First-principles data

In the lab, SrCu2SiS4 (P3121) shows a band gap of 3.04 eV (powder, 295 K, diffuse reflectance). Calculations on SrCu2SiS4 [I-42m] with GW (G0W0 from r²SCAN) yield a theoretical bandgap energy of 2.25 eV. In the lab, TiS2 (P-3m1) shows a formation enthalpy of -426.9 kJ/mol, or -1.475 eV/atom (powder, combustion calorimetry). Calculations on TiS2 [P42/mnm] with MACE-MPA-0 (machine-learned potential) yield an E_f of -1.17 eV per atom. Calculations on Hf3Si3N8 [C2, monoclinic] with HSE06 yield a theoretical density of 7.535 g/cm^3, an average nearest-neighbor distance of 1.791 Å, a unit-cell edge length a of 9.259 Å, a cell parameter along the b axis of 7.320 Å, a length of lattice vector c of 6.574 Å and a conventional-cell β of 133.6 deg. Calculations on MoRu3 [Pmm2, orthorhombic] with r2SCAN yield a longest Ru–X distance (X = first-shell neighbor) of 2.768 Å. Calculations on Cu2HfSe3 [C2/m, monoclinic] with HSE06 yield an E_f of -0.92 eV per atom. Calculations on La3InN2 [P6_3/mmc, hexagonal] with PET-OMat-S (machine-learned potential) yield a bulk modulus of 66 GPa. Experimentally, SiC (alpha, P63mc) has a shear modulus of 178 GPa (ceramic, 298 K, sintered, >98 wt% SiC, bulk density 3.14-3.18 g/cm3). Experimentally, SiC (phase not stated) has a Young's modulus of 400 GPa (fibre), a Poisson's ratio of 0.19 (ceramic, sintered), a longitudinal speed of sound of 11.6 km/s and a transverse speed of sound of 7220 m/s (ceramic, sintered plate, average of nine points, ultrasonic pulse-echo). Calculations on silicon carbide [Pnnm, orthorhombic] with PBEsol yield an isotropic shear modulus μ (Hill approximation) of 157.5 GPa, a polycrystalline Young's modulus (Hill) of 376.4 GPa, a Voigt-Reuss-Hill Poisson ratio ν_VRH of 0.195, an isotropic aggregate V_P of 11.64 km s⁻¹ and a polycrystalline shear wave velocity of 7.166 km s⁻¹. Measurements on NbIr (P4/mmm) find a volume of 15.65 Å³/atom (diffraction). Calculations on NbIr [P4/mmm, tetragonal] with PBEsol yield a cell volume per atom of 15.5 Å3/atom. Calculations on Ti2TaMoGeSi [Pm, monoclinic] (+1.2% [001]/[010] shear strain) with MS0 yield a density of states N(E) averaged over approximately E_F ± 0.4 eV of 0.640 states/eV per atom. Calculations on ordered AuCd0.5Zn0.5 [P4/mmm, tetragonal] (initially P4/mmm) with HSE06 yield a density of states N(E) averaged over approximately E_F ± 0.2 eV of 0.189 states/eV per atom and an average Fermi velocity of 15.58 10⁵ m/s. Calculations on calcium metaniobate [C2/m, monoclinic] with r2SCAN yield a theoretical smallest direct gap of 4.165 eV. With r2SCAN, we obtain for body-centered cubic elemental silver a density of states N(E) averaged over approximately E_F ± 0.2 eV of 0.271 states/eV per atom, an average Fermi velocity of 14.43 10⁵ m/s, an elastic modulus C11 of 94.43 GPa, an elastic modulus C12 of 103.9 GPa and an elastic modulus C44 of 57.08 GPa.